compound & symmetry & case & method & remark & result & lab value \\
\hline
HfSnPtS6 & P3m1 & - & DFT-HSE06 & - & calculated smallest direct gap 2.266 eV; hole mass (harmonic mean over directions) 1.454 m_e & - \\
SiC & Cmmm & at 4 GPa & PET-OMAD-S+D3(BJ) (machine-learned potential) & - & volume 13.6 Å³ per atom & SiC (R3m) at ambient pressure: volume 10.33 Å³/atom (diffraction) \\
TiPdAs & P$\bar{6}$2m & - & DFT-PBEsol & - & energy of formation -0.78 eV per atom & - \\
Li2Sr2PSb & P-6m2 & - & DFT-r2SCAN & - & hole mass (harmonic mean over directions) 0.296 m_e & - \\
Sc$_{4}$NiCu$_{3}$ & P4/mmm & - & PET-OMat-S (machine-learned potential) & - & lowest optical phonon at the zone centre (negative if imaginary) 70.50 cm⁻¹ & - \\
Y$_{2}$LuFeO & P4/mmm & external pressure of 15 GPa & MACE-MPA-0 (machine-learned potential) & without LO-TO splitting & top optical phonon 413 cm⁻¹ & - \\
LaCoAl$_{5}$ & P4/mmm & external pressure of 4.5 GPa & DFT-PBEsol & without LO-TO splitting & top optical phonon 392 cm⁻¹ & - \\
Zn4TaPN6 & Cm, no. 8 & keeping the Zn4AsPN6 lattice & WC & - & calculated band gap 2.39 eV & - \\
BaCd$_{2}$S$_{3}$ & Immm & in the BaSr$_{2}$S$_{3}$ lattice & PET-OMat-S (machine-learned potential) & - & lowest optical phonon at the zone centre (negative if imaginary) -155.3 cm⁻¹ & - \\
Hf$_{2}$WCu & P4/mmm & - & PET-OMAD-S (machine-learned potential) & - & bulk modulus 137 GPa & - \\
tetragonal CsAgCl$_{2}$ & - & - & MACE-MPA-0+D3(BJ) (machine-learned potential) & - & volume 31.7 Å³ per atom & CsAgCl2 (Cmcm): volume 29.84 Å³/atom (diffraction) \\
AgGa5Te8 & P-42m & - & PET-OMat-S (machine-learned potential) & - & elastic constant C44 17.31 GPa; Poisson's ratio (Hill average) 0.263; longitudinal speed of sound in a polycrystal 2.933 km/s; transverse speed of sound in a polycrystal 1.664 km/s; elastic Debye temperature 172.7 K & - \\
SrMoF6 & P312 & - & AM05 & - & energy of formation -3.13 eV per atom & - \\
Zn$_{2}$AlNO$_{2}$ & Cmc2$_{1}$ & - & DFT-r2SCAN & - & lattice constant a 9.462 Å; lattice constant b 5.530 Å; lattice constant c 5.169 Å; density 5.003 g/cm³; mean distance to the nearest neighbour 1.863 Å & - \\
Ta$_{2}$NbIr & P4/mmm & - & r2SCAN+SOC & - & energy of formation -0.43 eV per atom & - \\
CaHfIrAl & F$\bar{4}$3m & - & DFT-HSE06 & - & volume 17.8 Å³ per atom & - \\
CsAgF$_{5}$ & C2/m & - & DFT-HSE06 & - & density of states within about 0.2 eV of the Fermi level 0.045 states/eV per atom & - \\
Cd2Al2SiGeN6 & P1 & - & DFT-r2SCAN & - & energy of formation -0.82 eV per atom & - \\
c-BN & - & under biaxial strain of -0.5% in the (111) plane & DFT-PBEsol & - & lowest optical phonon at the zone centre (negative if imaginary) 1049 cm⁻¹; mean lattice thermal conductivity at 300 K 905.6 W/(m K); lattice thermal conductivity across the c axis at 300 K 902.8 W/(m K); lattice thermal conductivity along the c axis at 300 K 911.2 W/(m K); mean lattice thermal conductivity at 300 K with a single isotope of each element 1886 W/(m K) & unstrained BN (cubic, F-43m): thermal conductivity 6 W/(cm K), or 600 W/(m K) (polycrystal), thermal conductivity 748 W/(m K) (300 K), thermal conductivity 740 W/(m K) (296 K) \\
HfAuCd2 & F-43m & - & DFT-HSE06 & - & lowest optical phonon at the zone centre (negative if imaginary) 87.94 cm⁻¹ & - \\
CsBr$_{2}$ & C2/m & - & DFT-HSE06 & - & calculated band gap 3.23 eV & - \\
H$_{2}$AlBr$_{5}$ & P1 & - & PET-OMat-S+D3(BJ) (machine-learned potential) & - & volume 27.4 Å³ per atom & - \\
BaMgSO & Cmcm & - & AM05 & doubtful: it includes the strain energy of another functional's geometry & energy of formation -2.33 eV per atom & - \\
In3AlSb4 & Pm & - & revPBE0 & - & calculated band gap 1.29 eV & - \\